Simulation summary

As3Ga2In3P2 [R3m], at 1 GPa | PBE0 | computed energy band gap: 1.37 eV
CGeSiSn [P-4m2] | DFT (PBEsol) | computed energy band gap: 0.00 eV
Ge4SSeTe2, sheet, +3% biaxial strain in its plane | HSE06@PBE | computed energy band gap: 1.06 eV
rock-salt CsCl [Fm-3m], -1% uniaxial strain along [110] | GW (G₀W₀@PBE) | computed energy band gap: 7.55 eV; vs measured: unstrained CsCl (Pm-3m): band gap 8.1 eV
CSSiSn, 2D sheet | hybrid DFT (HSE06) | computed energy band gap: 1.13 eV
MoSi6W2 [C222], biaxially strained by -1% in the (001) plane | PBE0 | computed energy band gap: 1.08 eV
Ga3AlO6 [R3] | HSE06@PBE | computed energy band gap: 4.67 eV; vs measured: Al0.5Ga1.5O3 (alloy, monoclinic beta, C2/m): band gap 5.15 eV (film, XPS energy loss onset)
Cs6CdZnBr10 [I-42m], +3% biaxial strain in the (001) plane | HSE06@PBE | computed energy band gap: 4.40 eV
K2SeBr6 (potassium hexabromoselenate(IV)) [Fm-3m], at 2 GPa | PBE+D3 | computed energy band gap: 1.39 eV
GeSb2Se2Te2, 2D sheet | LDA (VWN) (remark: doubtful: the gap is so narrow that the bands may be crossed or inverted) | computed energy band gap: 0.07 eV
WMoRu6 [P-6m2], +3% biaxial strain in the (0001) plane, other dimensions held | r2SCAN+SOC | computed energy band gap: 0.00 eV
ordered W0.5Mo0.5N [Cc], biaxially strained by +0.5% in the (010) plane | TPSS | computed energy band gap: 0.00 eV
LiYF4 (lithium yttrium fluoride) [R-3m] | HSE06@PBE | computed energy band gap: 8.89 eV; vs measured: LiYF4 (I41/a): band gap 10.48 eV
cooperite (platinum monosulfide), under +5.4% shear between [110] and [001] | MS2 | computed energy band gap: 0.64 eV; vs measured: unstrained PtS (tetragonal, B17, P42/mmc): optical gap 0.8 eV (polycrystal)
CO4Sn [Cc] | HSE06@PBE | computed energy band gap: 3.32 eV
GaS, sheet, -1.2% biaxial strain in its plane | HSE06@PBE | computed energy band gap: 3.46 eV
ordered GaP0.5As0.5 [P3m1] | PBE0@PBE | computed energy band gap: 2.29 eV; vs measured: GaP0.5As0.5 (alloy, F-43m): band gap 2.05 eV
ordered Hf0.5Ti0.5O2 [I-4m2] | hybrid DFT (HSE06) | computed energy band gap: 3.72 eV; vs measured: Hf0.5Ti0.5O2 (orthorhombic, Pbcn): optical gap 3.42 eV (film, annealed, indirect allowed transition, XPS Hf:Ti 0.38:0.62, optical absorption)
MoSTe [P3m1], biaxially strained by +1% in the (0001) plane | PBE+D3(BJ) | computed energy band gap: 0.00 eV
Al2AsIn2PSb2 [Pmm2] | PBE0 | computed energy band gap: 1.43 eV
HfNF [F-43m] | DFT (PBE) | computed energy band gap: 3.83 eV
PbCdSSe [R3m], +3% biaxial strain in the (0001) plane | PBE0 | computed energy band gap: 1.90 eV
CaHBr [P4/nmm], +2% biaxial strain in the (001) plane | r2SCAN+D3(BJ) | computed energy band gap: 4.30 eV
N4Si2Zr [Pm], lattice fixed to that of GeSi2N4 | DFT (PBEsol) | computed energy band gap: 1.51 eV